DFT results

* GeBi2Te4 (space group R3m), biaxial ε_∥ = +3%, (0001) plane: rVV10 a 4.556 angstrom, lattice constant c 40.96 angstrom, mass density 6.774 g/cm3, mean NN distance 3.107 angstrom, shortest center-to-vertex distance in the Ge coordination polyhedron 2.950 angstrom, first-shell Ge bond distance (max.) 2.950 angstrom [expt.: unstrained GeBi2Te4 (trigonal, R-3m): density = 7.512 g/cm³ (calculated from X-ray cell)]
* elemental ruthenium (Ru): DFT (r2SCAN) a 2.709 angstrom, lattice constant c 4.264 angstrom, mass density 12.39 g/cm3, mean NN distance 2.644 angstrom, shortest center-to-vertex distance in the Ru coordination polyhedron 2.644 angstrom, first-shell Ru bond distance (max.) 2.709 angstrom [expt.: a = 2.704, c = 4.282 Å (hcp, 298 K), density = 12.36 g/cm³ (hcp, 293 K, X-ray diffraction)]
* SnGe3Si2N8 (space group Imm2): DFT (PBEsol) a 5.796 angstrom, cell parameter along the b axis 5.838 angstrom, lattice constant c 8.235 angstrom, mass density 6.017 g/cm3, mean NN distance 1.917 angstrom, shortest center-to-vertex distance in the Si coordination polyhedron 1.873 angstrom
* HfZr2SnO8 (space group Amm2), biaxial ε_∥ = +0.5%, (010) plane: DFT (PBE) a 3.607 angstrom, cell parameter along the b axis 7.240 angstrom, lattice constant c 10.74 angstrom, mass density 7.199 g/cm3, mean NN distance 2.057 angstrom, shortest center-to-vertex distance in the Sn coordination polyhedron 2.047 angstrom
* CuNbO3 (space group R-3c): DFT (LDA) a 5.104 angstrom, lattice constant c 14.18 angstrom, mass density 6.368 g/cm3, mean NN distance 1.938 angstrom, shortest center-to-vertex distance in the O coordination polyhedron 1.925 angstrom, first-shell O bond distance (max.) 1.990 angstrom
* CoPtPdZn (space group Pmm2): DFT (PBE) a 2.785 angstrom, cell parameter along the b axis 3.618 angstrom, lattice constant c 5.572 angstrom, mass density 12.59 g/cm3, mean NN distance 2.648 angstrom, shortest center-to-vertex distance in the Pd coordination polyhedron 2.669 angstrom
* ThPt2Ge2 (space group P4/nmm), biaxial ε_∥ = -1%, (001) plane: DFT (r2SCAN) a 4.344 angstrom, lattice constant c 10.03 angstrom, mass density 13.47 g/cm3, mean NN distance 2.645 angstrom, shortest center-to-vertex distance in the Pt coordination polyhedron 2.455 angstrom, first-shell Pt bond distance (max.) 2.546 angstrom
* TiAs (space group P63/mmc), -1% uniaxial strain along [1-100]: DFT (PBE) a 3.628 angstrom, lattice constant c 12.14 angstrom, mass density 5.856 g/cm3, mean NN distance 2.562 angstrom, shortest center-to-vertex distance in the Ti coordination polyhedron 2.535 angstrom, first-shell Ti bond distance (max.) 2.650 angstrom [expt.: unstrained TiAs (P63/mmc): a = 3.642, c = 12.092 Å (powder XRD)]
* MoW2O9 (space group Cmmm), under uniaxial strain of +1.5% in the [001] direction: DFT (r2SCAN) a 7.375 angstrom, cell parameter along the b axis 12.76 angstrom, lattice constant c 3.852 angstrom, mass density 5.567 g/cm3, mean NN distance 1.904 angstrom, shortest center-to-vertex distance in the Mo coordination polyhedron 1.896 angstrom
* Fe6GaSi (space group P4/mmm), under 10 GPa: DFT (PBEsol) a 3.533 angstrom, lattice constant c 7.046 angstrom, mass density 8.174 g/cm3, mean NN distance 2.475 angstrom, mean bond length between the Si site and its 12 nearest neighbours 2.478 angstrom
* CuMn2BiSe4 (space group Cm): DFT (PBEsol) a 13.98 angstrom, cell parameter along the b axis 4.116 angstrom, lattice constant c 6.658 angstrom, mass density 6.067 g/cm3, mean NN distance 2.454 angstrom, β (conventional cell) 93.85 °
* MgSn5O6 (space group Cm), at 10 GPa: r2SCAN+D3(BJ) a 9.926 angstrom, cell parameter along the b axis 5.225 angstrom, lattice constant c 6.750 angstrom, mass density 6.840 g/cm3, mean NN distance 2.077 angstrom, shortest center-to-vertex distance in the O coordination polyhedron 1.972 angstrom
* MoReTe4 (space group P-6m2), under 1.5 GPa: rVV10 a 3.627 angstrom, lattice constant c 13.62 angstrom, mass density 8.486 g/cm3, mean NN distance 2.744 angstrom, shortest center-to-vertex distance in the Te coordination polyhedron 2.721 angstrom, first-shell Te bond distance (max.) 2.766 angstrom
* Ti4W3IrSi8 (space group Pm), under uniaxial strain of +1% in the [010] direction: DFT (PBEsol) a 5.916 angstrom, cell parameter along the b axis 4.005 angstrom, lattice constant c 9.560 angstrom, mass density 8.503 g/cm3, mean NN distance 2.484 angstrom, shortest center-to-vertex distance in the Ir coordination polyhedron 2.492 angstrom
* Pb5SSe2Te2 (space group R3m): DFT (PBEsol) a 4.382 angstrom, lattice constant c 53.61 angstrom, mass density 8.276 g/cm3, mean NN distance 3.063 angstrom, shortest center-to-vertex distance in the Se coordination polyhedron 3.055 angstrom, first-shell Se bond distance (max.) 3.068 angstrom
* NbW2IrO8 (space group Cmmm): DFT (PBE) a 6.924 angstrom, cell parameter along the b axis 6.973 angstrom, lattice constant c 5.719 angstrom, mass density 9.390 g/cm3, mean NN distance 1.988 angstrom, shortest center-to-vertex distance in the Nb coordination polyhedron 2.044 angstrom
* EuBi3 (space group P4/mmm), biaxial ε_∥ = +1.5%, (001) plane: DFT (PBEsol) (remark: doubtful: the k-mesh, or the interpolation on it, may be too coarse) a 4.969 angstrom, lattice constant c 4.861 angstrom, mean NN distance 3.476 angstrom, shortest center-to-vertex distance in the Bi coordination polyhedron 3.476 angstrom, first-shell Bi bond distance (max.) 3.513 angstrom
* rock-salt yttrium monosulphide (space group Fm-3m): DFT (PBEsol) a 5.458 angstrom, mass density 4.942 g/cm3, mean NN distance 2.729 angstrom [expt.: a = 5.466 Å, density = 4.95 g/cm³ (cubic, theoretical density)]
* zircon-type yttrium(III) phosphate: DFT (r2SCAN) a 6.904 angstrom, lattice constant c 6.026 angstrom, mass density 4.253 g/cm3, mean NN distance 1.670 angstrom, shortest center-to-vertex distance in the P coordination polyhedron 1.541 angstrom, first-shell P bond distance (max.) 1.541 angstrom [expt.: a = 6.885, c = 5.982 Å, density = 4.31 g/cm³]
* YSc2InN4 (space group P4mm), under 2.5 GPa: DFT (PBE) a 3.287 angstrom, lattice constant c 9.337 angstrom, mass density 5.754 g/cm3, mean NN distance 2.236 angstrom, shortest center-to-vertex distance in the Y coordination polyhedron 2.330 angstrom, first-shell Y bond distance (max.) 2.433 angstrom
* diarsenic triselenide (As2Se3), two-dimensional crystal: DFT (PBEsol) a 4.150 angstrom, cell parameter along the b axis 12.01 angstrom, mean NN distance 2.395 angstrom, z_max − z_min of the atomic positions 2.931 angstrom, shortest center-to-vertex distance in the As coordination polyhedron 2.379 angstrom, first-shell As bond distance (max.) 2.461 angstrom
* CaAl2SnO6 (space group R32), under 15 GPa: DFT (r2SCAN) a 5.103 angstrom, lattice constant c 12.39 angstrom, mass density 5.504 g/cm3, mean NN distance 1.896 angstrom, shortest center-to-vertex distance in the Ca coordination polyhedron 2.192 angstrom, first-shell Ca bond distance (max.) 2.192 angstrom
* ZrWGa6 (space group C2/m), biaxial ε_∥ = -1%, (010) plane: DFT (PBE) a 9.546 angstrom, cell parameter along the b axis 3.899 angstrom, lattice constant c 7.605 angstrom, mass density 8.856 g/cm3, mean NN distance 2.705 angstrom, shortest center-to-vertex distance in the W coordination polyhedron 2.674 angstrom
* CdSnO2 (space group P4mm), under 4.5 GPa: PBE+D3(BJ) (remark: doubtful) a 3.930 angstrom, lattice constant c 3.943 angstrom, mean NN distance 2.203 angstrom, shortest center-to-vertex distance in the Sn coordination polyhedron 2.193 angstrom, first-shell Sn bond distance (max.) 2.193 angstrom
* GeScInSe4 (space group I-4m2), under uniaxial strain of -1% in the [001] direction: DFT (PBEsol) a 5.482 angstrom, lattice constant c 10.83 angstrom, mass density 5.593 g/cm3, mean NN distance 2.680 angstrom, shortest center-to-vertex distance in the In coordination polyhedron 2.741 angstrom, first-shell In bond distance (max.) 2.753 angstrom
* Sr2Cu3O5 (space group Immm), biaxial ε_∥ = -2%, (100) plane: DFT (PBEsol) a 3.477 angstrom, cell parameter along the b axis 3.836 angstrom, lattice constant c 17.99 angstrom, mass density 6.173 g/cm3, mean NN distance 2.044 angstrom, shortest center-to-vertex distance in the Sr coordination polyhedron 2.589 angstrom
* GaBS2 (space group P-6m2), biaxial ε_∥ = +1.2%, (0001) plane: rev-vdW-DF2 a 3.326 angstrom, lattice constant c 14.70 angstrom, mass density 3.410 g/cm3, mean NN distance 2.090 angstrom, shortest center-to-vertex distance in the S coordination polyhedron 2.087 angstrom, first-shell S bond distance (max.) 2.276 angstrom
* ZrTiO4 (space group R-3m), at 6 GPa: DFT (PBEsol) a 3.488 angstrom, lattice constant c 16.67 angstrom, mass density 5.761 g/cm3, mean NN distance 2.071 angstrom, shortest center-to-vertex distance in the Zr coordination polyhedron 2.151 angstrom, first-shell Zr bond distance (max.) 2.171 angstrom [expt.: ZrTiO4 (orthorhombic, Pbcn) at ambient pressure: density = 5.15 g/cm³ (theoretical density from unit cell)]
* Pb2HfTiO6 (space group P4/mmm), under 5 GPa: DFT (PBE) a 4.049 angstrom, lattice constant c 8.009 angstrom, mass density 9.316 g/cm3, mean NN distance 2.142 angstrom, shortest center-to-vertex distance in the O coordination polyhedron 1.913 angstrom, first-shell O bond distance (max.) 2.092 angstrom
* TiTaNbRu3 (space group Amm2), biaxial ε_∥ = -3.6%, (010) plane: DFT (r2SCAN) a 2.953 angstrom, cell parameter along the b axis 4.600 angstrom, lattice constant c 13.10 angstrom, mass density 11.67 g/cm3, mean NN distance 2.599 angstrom, shortest center-to-vertex distance in the Ti coordination polyhedron 2.539 angstrom
* Ge2Y2Te5 (space group P-3m1), -1.5% biaxial strain in the (0001) plane: rVV10 a 4.299 angstrom, lattice constant c 17.76 angstrom, mass density 5.614 g/cm3, mean NN distance 3.016 angstrom, shortest center-to-vertex distance in the Y coordination polyhedron 2.984 angstrom, first-shell Y bond distance (max.) 3.237 angstrom
* trisilver arsenide (Ag3As) (space group P63cm), biaxial ε_∥ = +1.5%, (0001) plane: DFT (PBEsol) a 7.874 angstrom, lattice constant c 8.033 angstrom, mass density 9.207 g/cm3, mean NN distance 2.683 angstrom, shortest center-to-vertex distance in the As coordination polyhedron 2.658 angstrom, first-shell As bond distance (max.) 3.354 angstrom